How well do first-principles methods describe Cr23C6-type Ni23B6?

Lattice constant a
- lab: 10.761 Å (diffraction)
- calculated, PBE: 10.44 Å

Volume
- lab: 10.74 Å³/atom (diffraction)
- calculated, r2SCAN: 9.52 Å³/atom
- calculated, PBEsol: 9.42 Å³/atom